Simulation summary

crystal, symmetry, case, expt., functional, V/N [Å^3/atom]
TlAs, "P-3m1, trigonal", -, -, r2SCAN, 27
CuLiAs, "P4/nmm, tetragonal", -, -, r2SCAN, 15
Zr2Y2Te5, "P-3m1, trigonal", -, -, PBE, 30
Na2Ge3P3, "C2/m, monoclinic", -, -, r2SCAN, 23
Pt3Si, "I4/mcm, tetragonal", -, -, r2SCAN, 15
Cu3Tl2Ga8Pb2, I4/mmm, no spin, -, r2SCAN, 21
BeBaGeO4, "I-4, tetragonal", -, -, r2SCAN, 15
CsSbF6, "R-3, rhombohedral", -, volume = 18.62 Å³/atom (diffraction), r2SCAN, 18